DFT results

Task: estimate the r2SCAN result for TaGe (P63/mmc).
Answer: resistivity times mean free path, ρλ (in the basal plane) 14.43 10⁻¹⁶ Ω m² and resistivity times mean free path, ρλ (along c) 8.116 10⁻¹⁶ Ω m²

Q: What does PBEsol give for hexagonal La2O3 (P-3m1) (-2.4% uniaxial strain along [0001])?
A: The energy relative to the unstrained cell is 2.626 meV/atom and the uniaxial stress, positive in tension is -2.094 GPa.

Task: estimate the PBEsol result for AuBaAs (P-6m2).
Answer: lowest optical phonon at the zone centre (negative if imaginary) 66.06 cm⁻¹

Task: estimate the PBEsol result for HfMoC2 (P-4m2).
Answer: volume 13.9 Å³ per atom

Q: What does PBEsol give for CsKI2 (P4/mmm)?
A: The density is 3.498 g/cm³, the mean distance to the nearest neighbour is 3.696 Å, the mean distance from K to its 6 nearest neighbours is 3.697 Å and the mean distance from Cs to its 6 nearest neighbours is 3.697 Å.

Task: estimate the PBEsol result for WC-type ZrTe.
Answer: lattice constant a 3.738 Å, lattice constant c 3.856 Å, density 7.787 g/cm³ and mean distance to the nearest neighbour 2.894 Å
In experiments on it, a = 3.764, c = 3.86 Å (295 K, powder X-ray diffraction).

Q: What does PBE give for alpha-MoB<sub>2</sub> (P = 8 GPa)?
A: The volume is 8.6 Å³ per atom.
Experiment gives MoB2 (P6/mmm) at ambient pressure a volume of 8.36 Å³/atom (diffraction).

Q: What does r2SCAN give for B2NP (P-4m2)?
A: The hole mass (harmonic mean over directions) is 0.310 m_e.

Task: estimate the PBEsol result for GaBAs<sub>2</sub> (P-4m2) (biaxially strained by +2% in the (001) plane).
Answer: strain normal to the (001) plane -1.406 %

Task: estimate the PET-OMAD-S (machine-learned potential) result for cuprite Cu<sub>2</sub>O (biaxially strained by +0.5% in the (001) plane).
Answer: volume 12.6 Å³ per atom
Measurements on unstrained Cu2O (Pn-3m) find a volume of 12.97 Å³/atom (diffraction).

Task: estimate the PBEsol result for D022 TaAl3 (I4/mmm) (remark: doubtful).
Answer: resistivity from phonons at 300 K (in the basal plane) 24.31 μΩ cm, resistivity from phonons at 300 K (along c) 22.44 μΩ cm, electron-phonon coupling constant λ 0.121 and electrons' mean free path at 300 K 30.10 nm
Experiment gives it a resistivity of 141.9 μΩ cm.

Task: estimate the PBEsol result for WNbC (P4/nmm) (remark: without LO-TO splitting).
Answer: highest zone-center phonon 713 cm⁻¹